First-principles data

GW (G0W0 from r2SCAN) predicts that BaNb2WSe6 in P-62m (start: r²SCAN) has a calculated energy band gap of 1.6 eV.
r2SCAN meta-GGA gives Ta3MoC4 in P3m1 a magnetic moment of 0.0 μB/atom.
DFT (PBEsol) predicts that ZrTe4 in P4/mcc has a logarithmic average phonon frequency ω_log of 10.0 meV and a λ × mean-squared phonon energy of 61 meV².
DFT (PBEsol) gives tellurium(IV) oxide in P21/c an E_f of -1.1 eV atom⁻¹. As measured, TeO2 (P43212) has a formation enthalpy of -322.7 kJ/mol, or -1.115 eV/atom (298.15 K).
r2SCAN+rVV10 predicts that NaCuZrS3 in Cmcm has a magnetic moment of 0.0 μB/atom.
DFT (PBE) predicts that Sc6IrSb2 in P-62m has a lowest intraband plasma frequency over all polarization directions of 1.91 eV, a largest principal value of the plasma frequency tensor of 2.34 eV, an RMS Fermi velocity v_F,rms of 1.62 10⁵ m/s, a resistivity–MFP product of 20.7 10⁻¹⁶ Ω m², a ρλ along the best axis of 15.7 10⁻¹⁶ Ω m² and a worst-axis ρλ product of 24.6 10⁻¹⁶ Ω m².
the Bethe-Salpeter equation (on r2SCAN's bands, from G0W0's gap) predicts that sodium metagermanate in Cmc21 (gap: G0W0) has a calculated excitation energy of the lowest bright exciton (using the G0W0 quasiparticle gap) of 5.48 eV.
r2SCAN meta-GGA predicts that CeRh6Si4 in P-6m2 (remark: the magnetic order is undecided) has a magnetic moment of 0.0 μB/atom.
HSE06 hybrid DFT gives SrGa2SiS6 in P1 a calculated lowest direct bandgap of 3.94 eV.
r2SCAN meta-GGA predicts that NaTiO(BO3) in Pnma has a volume of 11 Å^3/atom.
PBEsol, quasi-harmonic to first order gives Ba2DyTaO6 in I4/m an α_L (directional mean, 300 K, PBEsol) of 9.5 ×10⁻⁶ K⁻¹, a PBEsol Grüneisen parameter γ at 300 K of 1.75, an a-axis thermal expansion coefficient at 300 K (PBEsol) of 17.7 ×10⁻⁶ K⁻¹, an axial thermal expansivity in the b direction at 300 K from DFT-PBEsol of 17.7 ×10⁻⁶ K⁻¹ and an α_c (300 K, PBEsol) of -6.9 ×10⁻⁶ K⁻¹.
r2SCAN meta-GGA gives KNbSiO5 in Imm2 a mass density of 3.51 g/cm³, an energy relative to competing phases of 45 meV/atom and an E_coh of 6.12 eV atom⁻¹.